Computed values

At the r2SCAN level, B$_6$Nb$_2$V in #191 shows a V/N of 8.7 Å³ per atom.
According to r2SCAN, oxygen at an interstitial site in Ge$_5$Ir$_2$ in #15 has an interstitial oxygen binding energy of 1.03 eV, a relaxation volume of one O interstitial of 8.9 Å³ and a change in total magnetization of the cell upon insertion of one O atom of 0.00 μB.
At the a search for surface states (r2SCAN) level, BeCdS$_2$ in #33 (remark: may differ on a face or cut of like energy) shows a computed energy depth to which empty surface states extend into the bandgap of 0.00 eV, a computed extension of filled surface states into the gap from the valence band edge of 0.00 eV and a computed energy range of the band gap covered by surface states of 0.00 eV.
According to the study of a defect in HSE06 (with r2SCAN's lattice and size correction), a sulfur-on-phosphorus substitution in AsBe$_2$P$_3$Sn$_2$ in #5 has a depth of the defect donor level from the conduction band edge (HSE06 hybrid functional) of 0.14 eV, a HSE06 defect acceptor level above the VBM of 1.43 eV and a deepest defect energy level above the VBM or below the CBM, whichever is closer (DFT-HSE06) of 0.14 eV.
According to HSE06, Li2Mn2C12O12·2H2O in P21/c has a computed E$_g$ of 4.19 eV.
According to PBEsol, CrNb$_{36}$Si$_{23}$ in #25 has a V/N of 15.6 Å³ per atom.
According to r2SCAN+U, Ba$_{24}$O$_{40}$RuV$_7$ in #119 (remark: the magnetic order is undecided) has a largest atomic magnetic moment of 0.72 μB, a μ_0M_s of 0.06 T and an E(lowest non-FM order) − E(FM) of 0.0 meV per magnetic atom.
At the r2SCAN level, Li$_5$Nb$_7$S$_{14}$ in #15 shows a V/N of 17.1 Å³ per atom.
According to r2SCAN, AlC$_2$Zr$_4$ in #63 has a formation energy of the most stable exchange antisite pair of 3.72 eV.
At the r2SCAN level, Ti3Mn2Rh in P-3m1 shows a formation enthalpy of -0.40 eV per atom.
According to G0W0@r2SCAN, before the exciton, BaO$_{12}$Sr$_3$Ti$_4$ in #107 has a computed E$_g$ (G0W0, no excitonic correction) of 3.68 eV.
At the r2SCAN level, AlFeGa (010) in #47 shows an electron work function of 4.76 eV.
According to r2SCAN+rVV10, LaRhZr in #129 has a mass density of 7.55 g cm⁻³, an E$_{hull}$ (compound itself excluded from the hull) of -11 meV per atom, an E$_{coh}$ per atom of 5.95 eV per atom and a DOS(E$_F$) of 0.95 per eV per atom.
At the RPBE level, the (001) surface of ScSnO in P4/nmm shows an adsorption energy of intact NH$_3$ (RPBE) of -0.81 eV.
At the r2SCAN level, KPd$_4$Se$_2$ in #65 shows a mass density of 7.17 g cm⁻³, an E$_{hull}$ (compound itself excluded from the hull) of 29 meV per atom and a DOS(E$_F$) of 0.75 per eV per atom.
According to optB86b-vdW, GdTe$_3$ (gadolinium tritelluride) in #63 has a V/N of 30.1 Å³ per atom.
According to a Pourbaix diagram (r2SCAN, with tabulated energies of ions and oxides), N$_6$Ta$_3$Y in #11 (pH: 7) has a Pourbaix decomposition energy at pH 7 and 0 V of 1.15 eV per atom, a mole fraction of constituent elements other than O and H leached or evolved as gas at 0 V, pH 7 of 60 % and a Pilling–Bedworth ratio for the O-containing solids formed at pH 7 and 0 V of 1.4.
At the r2SCAN+rVV10 level, Ba$_3$O$_8$Ti$_3$ in #12 shows a G-modulus of 92 GPa and an E-modulus of 229 GPa.
According to r2SCAN+rVV10, Ca$_3$Ga$_2$N$_4$ in #15 has a net magnetization of 0.00 μ_B/atom.
At the r2SCAN level, InY$_2$ (130) in #194 shows an electron work function of 3.38 eV.
According to r2SCAN+U, BaFe$_4$O$_8$Sr in #162 has a largest atomic magnetic moment of 3.65 μB, a μ_0M_s of 0.00 T and an E(lowest non-FM order) − E(FM) of -322 meV per magnetic atom.
At the HSE06 with spin-orbit coupling where it matters, at 300 K level, Ga$_2$GeN$_4$Zn in #31 shows an n-type DOS effective mass m$_d$* at the HSE06 level of 0.21 m_e.
At the r2SCAN level, a neutral N vacancy in NaHf2N3 in Cmcm (N-rich) shows an E$_f$ of 3.12 eV.
At the r2SCAN+rVV10 level, Br$_4$LiTe in #66 (no spin) shows a formation enthalpy of -0.79 eV per atom.
At the r2SCAN level, the (001) surface of MgPd5Te in P4/mmm shows an electron work function of 4.93 eV.
According to r2SCAN, Y7V8TcO32 in I-4 has a formation enthalpy of -3.08 eV per atom.
According to r2SCAN+rVV10, AgBa$_6$In$_3$ in #11 has a net magnetization of 0.00 μ_B/atom.
Experiment gives Mg2Si (Fm-3m) a volume of 21.22 Å³/atom (diffraction). According to HSE06, Mg2Si in Fm-3m has a V/N of 21.2 Å³ per atom.
At the r2SCAN with spin-orbit coupling level, chalcopyrite silver aluminum telluride shows a valley splitting energy at the top of the valence band with the r2SCAN meta-GGA of 0.000 meV.
According to HSE06, Cd$_3$O$_4$Sr in #65 has a computed smallest direct gap of 1.43 eV.
At the r2SCAN level, ordered In$_{0.5}$Al$_{0.5}$Sb in #115 shows a V/N of 32.1 Å³ per atom.
At the r2SCAN level, HfN$_4$Sc$_3$ in #65 shows a net magnetization of 0.00 μ_B/atom.